[r²SCAN] SrLaLiSSe2 (Cmcm): calculated density = 4.487 g cm⁻³, average distance from each atom to its closest neighbor = 2.673 Å, a-axis length = 4.259 Å, unit cell dimension b = 13.46 Å, c = 10.94 Å, average distance between Li and its 4 nearest neighbours = 2.511 Å
[PBEsol] rhombohedral Zn3Mg2SSe4 (R3m), -0.8% biaxial strain in the (10-10) plane: frequency of the lowest Γ-point optical mode (negative values denote imaginary frequencies) = 32.49 cm-1
[HSE06] tetragonal AlGa2BSb4 (I-42m): calculated bandgap = 1.02 eV
[MACE-MPA-0 (machine-learned potential)] trigonal ZrLiSe2 (P-3m1), +1.5% uniaxial strain along [0001]: mean atomic volume = 20.5 Å³/atom
[rVV10] monoclinic Pd3TeS5 (Cm): mean atomic volume = 20.0 Å³/atom
[PBEsol] rhombohedral PtPdH6 (R-3), -0.8% biaxial strain in the (10-10) plane: frequency of the lowest Γ-point optical mode (negative values denote imaginary frequencies) = 102.6 cm-1
[PBEsol] tetragonal Al2InScN4 (P-4m2): CBM effective mass = 0.27 m0
[PBEsol] tetragonal Y2PSb (P4/mmm): mean atomic volume = 25.4 Å³/atom
[EAM (force field)] hcp Ru (P63/mmc), +2% uniaxial strain along [1-100]: ΔE vs. the undeformed cell = 5.576 meV per atom, tension-positive uniaxial stress = 5.630 GPa
[HSE06] rhombohedral ZnCo2Y (R3m) (remark: doubtful): E_form = -0.22 eV per atom
[r²SCAN] monoclinic In5P2As2Sb (Cm), +0.8% uniaxial strain along [100]: frequency of the lowest Γ-point optical mode (negative values denote imaginary frequencies) = 42.44 cm-1
[PBEsol] RbK2ReO4 (I-4), +0.8% biaxial strain in the (001) plane: ΔE vs. the undeformed cell = 0.511 meV per atom, mean in-plane stress (negative in compression) = 0.533 GPa
[PBEsol] tetragonal RuCuAg2 (P4mm): B_0 = 168 GPa
[r2SCAN+D3(BJ)] monoclinic GaIn3Te2SeS (Cm), +4.5% shear strain between [001] and [010]: ΔE vs. the undeformed cell = 4.659 meV per atom, τ_shear = 1.054 GPa
[optPBE-vdW] Rb3LuCl6 (R-3) (remark: doubtful): hole conductivity effective mass (directional harmonic mean) = 1.595 m0
[PET-OMat-S (machine-learned potential)] tetragonal InAgCa2 (P4/mmm): B_0 = 35 GPa
[PBEsol] Li2Mg2TlGaO6 (C2): S-wave velocity of the polycrystalline material = 3.563 km s⁻¹, θ_D from the mean sound velocity = 548.1 K
[HSE03] cubic SnFeMn2 (F-43m): magnetization M = 2.83 μB/atom; vs experimental value: SnFeMn2 (alloy, P63/mmc): saturation moment per atom = 1.045 μB (5 K, neutron powder diffraction)
[HSE06] trigonal Zn2PdNi2Ca (P-3m1): calculated bandgap = 0.00 eV
[PBEsol] rhombohedral Y3LaO6 (R3): ε(0) = 17.9
[BLYP] tetragonal ZnMgLi2As2 (P-4m2): θ_D from the mean sound velocity = 402.6 K
[HSEsol] rhombohedral AlCuSi2O6 (R32): calculated bandgap = 2.95 eV
[PBEsol] ScGaAlN3 (Imm2) (remark: without LO-TO splitting): top zone-centre optical mode = 633 cm-1
[r²SCAN] rhombohedral RuFrF6 (R-3) (remark: doubtful: two programs disagree under PBEsol): frequency of the lowest Γ-point optical mode (negative values denote imaginary frequencies) = 58.67 cm-1